{"formula": "Hf₂ZrS₅Se", "sg": "P3m1, trigonal", "case": "I substitutional on Se (ISe), 1 in 4", "xc": "DFT (r2SCAN)", "calculated maximum gap around the Fermi energy [eV]": 1.011, "calculated gap between the highest occupied and lowest unoccupied levels [eV]": 0.000}
{"formula": "fcc La", "sg": "Fm-3m", "case": "(001) surface, 20.6 Å film", "xc": "DFT (r2SCAN)", "workfunction [eV]": 2.7, "expt.": "La (P63/mmc): work function = 3.5 eV (photoelectric measurement)"}
{"formula": "NbMoS₂Se₂", "sg": "P6̄m2, hexagonal", "case": "neutral Mo monovacancy (VMo), 24-atom cell", "xc": "DFT (PBE)", "density of states within about 0.4 eV of the Fermi energy [states/eV per atom]": 0.706}
{"formula": "MgCd3O4", "sg": "Amm2", "case": "(010) surface, 13.0 Å film", "xc": "PBE+D3(BJ)", "remark": "doubtful: it includes the strain energy of another functional's geometry", "surface energy per unit area [J/m²]": 1.0}
{"formula": "Cd₂ZnS₂Se(100) surface", "sg": "I4̄m2, tetragonal", "case": "6.1 Å film", "xc": "DFT (PBEsol)", "average nearest-neighbor distance ⟨d_NN⟩ [Å]": 2.415, "slab thickness between the outermost nuclei [Å]": 4.639, "min. internuclear distance [Å]": 2.293}
{"formula": "GeSiCSn", "sg": "Pm, monoclinic", "xc": "r2SCAN+SOC", "density of states within about 0.4 eV of the Fermi energy [states/eV per atom]": 0.081}
{"formula": "WMo₃N₄", "sg": "P6̄m2, hexagonal", "case": "P substitutional on N (PN) (next to 3 Mo and 3 W), 1 in 16", "xc": "PW91", "remark": "doubtful: it includes the strain energy of another functional's geometry", "energy of substitution [eV]": 2.3}
{"formula": "Ni₆GeSi₅", "sg": "Pm, monoclinic", "xc": "DFT (PBE)", "average distance d_avg from Ni to the 6 nearest atoms [Å]": 2.399}
{"formula": "ZnSiN₂", "sg": "P3m1, trigonal", "case": "neutral N monovacancy (VN) (next to 1 Si), under -0.75% of biaxial strain in the (0001) plane (on the ordered crystal's own axes), 36-atom cell", "xc": "DFT-LDA", "total spin moment per cell [μ_B]": 0.969, "largest single-site spin moment (m_max) [μ_B]": 0.272}
{"formula": "perovskite YScO₃(100) surface", "case": "8.6 Å film", "xc": "DFT (PBE)", "surface energy per unit area [J/m²]": 1.2}
{"formula": "Al6P5N", "sg": "P31m", "case": "neutral N interstitial, 36-atom cell, from the pure elements", "xc": "DFT (PBEsol)", "formation energy [eV]": 1.0}
{"formula": "Pb₃Zr₂TiO₉", "sg": "Pm, monoclinic", "case": "P substitutional on O (PO) (site 8 of 9), 11.1% P", "xc": "DFT (PBEsol)", "a [Å]": 4.054, "lattice parameter b [Å]": 3.995, "cell parameter along the c axis [Å]": 13.84, "mean distance between the dopant and its 2 nearest neighbours [Å]": 2.770, "per-atom volume change ΔV/V_0 [%]": 7.774}
{"formula": "Cd₄S₃Se", "sg": "P3m1, trigonal", "case": "neutral S monovacancy (VS) (site 3 of 3), 32-atom cell", "xc": "DFT (PBEsol)", "average displacement of first-nearest-neighbor atoms away from the defect site [Å]": -0.236, "max. displacement of host atoms [Å]": 0.752}
{"formula": "WMo₃Se₈", "sg": "Pmm2, orthorhombic", "case": "neutral W interstitial (Wᵢ), 24-atom cell, from the pure elements", "xc": "PBE+D3(BJ)", "formation energy [eV]": 4.0}
{"formula": "ZrO₂", "case": "(001) thin film, about 8 Å thick, with Hf for the outermost Zr", "xc": "DFT-LDA", "ionization energy [eV]": 5.7}
{"formula": "ScInAlN₃", "sg": "P3m1, trigonal", "case": "neutral Al monovacancy (VAl), 24-atom cell", "xc": "DFT (PBE)", "average displacement of first-nearest-neighbor atoms away from the defect site [Å]": 0.144, "max. displacement of host atoms [Å]": 0.177}
{"formula": "Cs₄Au₇Sn₂", "sg": "R3̄m, rhombohedral", "xc": "DFT (PBEsol)", "density of states within about 0.4 eV of the Fermi energy [states/eV per atom]": 0.258}
{"formula": "ScTaO₄(100) surface", "sg": "Cmmm, orthorhombic", "case": "13.3 Å film", "xc": "DFT (PBEsol)", "conduction band minimum below the vacuum level [eV]": 5.8}
{"formula": "W3MoSe8", "sg": "P-6m2", "case": "I substituting for Se (site 2 of 4), 1 in 32", "xc": "rVV10", "a [Å]": 3.356, "cell parameter along the c axis [Å]": 26.51, "mean distance between the dopant and its 3 nearest neighbours [Å]": 2.839, "per-atom volume change ΔV/V_0 [%]": 0.843}
{"formula": "cotunnite (PbCl₂)", "sg": "Pnma, orthorhombic", "xc": "DFT (r2SCAN)", "volume per atom [A^3/atom]": 27, "expt.": "volume = 25.91 Å³/atom (diffraction)"}
{"formula": "CsCl-type GdZn", "xc": "DFT (PBE)", "E_form [eV per atom]": -0.4}
{"formula": "rock-salt TlBr", "sg": "Fm3̄m, cubic", "case": "neutral Tl interstitial (Tlᵢ), 32-atom cell", "xc": "DFT (PBE)", "remark": "doubtful", "total spin moment per cell [μ_B]": 0.224, "largest single-site spin moment (m_max) [μ_B]": 0.022}
{"formula": "Bi2Te3", "sg": "R-3m", "case": "sheet, 1 layer", "xc": "HSE06@PBE", "ionization energy [eV]": 5.6, "expt.": "Bi2Te3 (R-3m): ionisation energy = 5.3 eV (photoemission threshold)"}
{"formula": "Si2GeC", "sg": "P-4m2", "xc": "DFT (PBE)", "remark": "doubtful: it includes the strain energy of another functional's geometry", "mixing energy relative to SiGe and SiC in the F4̄3m structure [meV atom⁻¹]": 429.1}
{"formula": "Sc₂AlB₅N₈", "sg": "Cm, monoclinic", "xc": "DFT (r2SCAN)", "E_form [eV per atom]": -1.1}
{"formula": "Ga₂In₃As₅(112̄0) surface", "sg": "R3m, rhombohedral", "case": "8.4 Å film", "xc": "HSE06+D4", "conduction band minimum below the vacuum level [eV]": 3.7}
{"formula": "CaPd₂As₂(100) surface", "sg": "I4/mmm, tetragonal", "case": "6.4 Å film", "xc": "DFT (r2SCAN)", "remark": "doubtful", "density of states within about 0.2 eV of the Fermi energy [states/eV per atom]": 0.385}
{"formula": "Nb₃Sb", "sg": "P4₂/mmc, tetragonal", "case": "Pb substitutional on Sb (PbSb), under -2.4% of biaxial strain in the (001) plane, 12.5% Pb", "xc": "DFT (PBE)", "remark": "doubtful", "density of states within about 0.4 eV of the Fermi energy [states/eV per atom]": 0.587}
{"formula": "Fe₃Ni₂", "sg": "I4/mmm, tetragonal", "xc": "DFT (PBE)", "volume per atom [A^3/atom]": 11}
{"formula": "BiSbTe₃", "sg": "R3m, rhombohedral", "case": "ultrathin sheet, 2 layers", "xc": "PET-OMAD-S+D3(BJ) (machine-learned potential)", "cleaving energy [J/m²]": 0.8}
{"formula": "Sb₂Se₂Te", "sg": "R3m, rhombohedral", "xc": "r2SCAN+D3(BJ)", "remark": "doubtful: it includes the strain energy of another functional's geometry", "E_form [eV per atom]": -0.2}
{"formula": "ZrPtSi2", "sg": "Pmn21", "case": "(100) surface, 6.1 Å film", "xc": "DFT (PBE)", "workfunction [eV]": 4.3}